{"compound": "Mn2NaKAs2", "space_group": "P4/nmm", "method": "DFT (r2SCAN)", "E_form [eV atom⁻¹]": -0.68}
{"compound": "Ag4GdLi5", "space_group": "C2/m", "method": "DFT (r2SCAN)", "crystallographic density Dx [g/cc]": 5.76, "energy above the lowest-energy combination of other phases [meV/atom]": 35, "atomisation energy per atom [eV atom⁻¹]": 2.48, "DOS(EF) [per eV per atom]": 0.39}
{"compound": "NiZrWO6", "space_group": "P312", "method": "r2SCAN+U", "average volume per atom [Å^3/atom]": 11.6}
{"compound": "V2O5P", "space_group": "P-1", "method": "r2SCAN+rVV10", "crystallographic density Dx [g/cc]": 4.42, "energy above the lowest-energy combination of other phases [meV/atom]": 65, "atomisation energy per atom [eV atom⁻¹]": 5.98}
{"compound": "AgNiS2O8", "space_group": "P-1", "method": "r2SCAN+U", "largest atomic magnetic moment [Bohr magnetons]": 1.72, "magnetic polarization J [T]": 0.08}
{"compound": "Na4SiSe4", "space_group": "P-421c", "method": "DFT-PBE", "crystallographic density Dx [g/cc]": 3.05, "energy above the lowest-energy combination of other phases [meV/atom]": -6, "atomisation energy per atom [eV atom⁻¹]": 3.12}
{"compound": "Na2CoI4", "space_group": "I-42m", "method": "DFT (r2SCAN)", "crystallographic density Dx [g/cc]": 3.23, "energy above the lowest-energy combination of other phases [meV/atom]": 51, "atomisation energy per atom [eV atom⁻¹]": 2.62}
{"compound": "U2PN", "space_group": "P63/mmc", "method": "r2SCAN+rVV10", "average volume per atom [Å^3/atom]": 18.3}
{"compound": "ThAgRbTe3", "space_group": "Cmcm", "method": "DFT-PBE", "E_form [eV atom⁻¹]": -1.02}
{"compound": "Ba3P14", "space_group": "P3", "method": "r2SCAN+rVV10", "average volume per atom [Å^3/atom]": 25.7, "lab value": "Ba3P14 (P21/c): volume 24.94 Å³/atom (diffraction)"}
{"compound": "TaLuN2", "space_group": "P63/mmc", "method": "DFT (r2SCAN)", "crystallographic density Dx [g/cc]": 13.80, "energy above the lowest-energy combination of other phases [meV/atom]": -13, "atomisation energy per atom [eV atom⁻¹]": 7.19, "DOS(EF) [per eV per atom]": 0.01}
{"compound": "BeTaBC", "space_group": "P4/nmm", "method": "DFT-PBE", "E_form [eV atom⁻¹]": -0.20}
{"compound": "C2N4S2", "space_group": "C2/m", "method": "rev-vdW-DF2", "average volume per atom [Å^3/atom]": 15.7}
{"compound": "monoclinic nickel diphosphide", "method": "hybrid DFT (HSE06)", "theoretical Eg^dir [eV]": 1.50, "lab value": "band gap 0.5 eV (monoclinic, polycrystal, thermal gap extrapolated to 0 K, resistivity vs temperature)"}
{"compound": "Cs2Pt", "space_group": "P63/mmc", "method": "hybrid DFT (HSE06)", "theoretical bandgap energy [eV]": 2.55}
{"compound": "Cs2CrSnCl6", "space_group": "I4/mmm", "method": "hybrid DFT (HSE06)", "average volume per atom [Å^3/atom]": 30.9}
{"compound": "Pt2IrTi", "space_group": "P4/mmm", "method": "DFT (r2SCAN)", "E_form [eV atom⁻¹]": -0.86}
{"compound": "rutile germania", "system": "NM calculation", "method": "DFT (r2SCAN)", "crystallographic density Dx [g/cc]": 6.22, "atomisation energy per atom [eV atom⁻¹]": 5.00, "lab value": "GeO2 (rutile, P42/mnm): cohesive energy 340.9 kcal/mol, or 4.928 eV per atom; GeO2 (α, tetragonal, P42/mnm): density 6.239 g/cm³ (293 K)"}
{"compound": "Ac6PtI10", "space_group": "P-1", "method": "r2SCAN+rVV10", "E_form [eV atom⁻¹]": -1.59}
{"compound": "CoLiNa4S4", "space_group": "I222", "method": "DFT (r2SCAN)", "E_form [eV atom⁻¹]": -1.09}
{"compound": "Li2CdSiS4", "space_group": "Pmn21", "method": "DFT (r2SCAN)", "E_form [eV atom⁻¹]": -1.14}
{"compound": "Au4Li", "space_group": "I4/m", "method": "DFT-PBE", "crystallographic density Dx [g/cc]": 15.35, "energy above the lowest-energy combination of other phases [meV/atom]": 15, "atomisation energy per atom [eV atom⁻¹]": 3.04, "DOS(EF) [per eV per atom]": 0.26}
{"compound": "PClF4", "space_group": "Cmcm", "method": "r2SCAN+D4", "net magnetic moment μ [Bohr magnetons per atom]": 0.00}
{"compound": "TcO(SeO4)·H2O", "space_group": "C2", "method": "DFT (r2SCAN)", "largest atomic magnetic moment [Bohr magnetons]": 1.15, "magnetic polarization J [T]": 0.00, "energetic preference for ferromagnetism over the lowest-lying alternative ordering [meV per magnetic atom]": -333}
{"compound": "TlFeP2O8", "space_group": "C2/m", "method": "r2SCAN+U", "average volume per atom [Å^3/atom]": 12.0}
{"compound": "CaRh2B2", "space_group": "Fddd", "method": "DFT (r2SCAN)", "E_form [eV atom⁻¹]": -0.70}
{"compound": "cubic Ti3Sb", "method": "DFT-PBE", "average volume per atom [Å^3/atom]": 17.8, "lab value": "volume 17.76 Å³/atom (diffraction)"}
{"compound": "Co4CaO5", "space_group": "R-3m", "method": "r2SCAN+U", "largest atomic magnetic moment [Bohr magnetons]": 2.62, "magnetic polarization J [T]": 0.00, "energetic preference for ferromagnetism over the lowest-lying alternative ordering [meV per magnetic atom]": -44.8}
{"compound": "NbTaMg", "space_group": "P4/nmm", "method": "DFT (r2SCAN)", "largest atomic magnetic moment [Bohr magnetons]": 0.57, "magnetic polarization J [T]": 0.00, "Fermi-level spin polarization magnitude [%]": 0.0, "energetic preference for ferromagnetism over the lowest-lying alternative ordering [meV per magnetic atom]": -3}
{"compound": "As", "space_group": "Pmmn", "method": "DFT (r2SCAN)", "net magnetic moment μ [Bohr magnetons per atom]": 0.00}
{"compound": "Os2NaO6", "space_group": "Fm-3m", "method": "DFT (r2SCAN)", "average volume per atom [Å^3/atom]": 12.0}
{"compound": "FeMn2AsO8", "space_group": "Immm", "method": "r2SCAN+U", "E_form [eV atom⁻¹]": -1.67}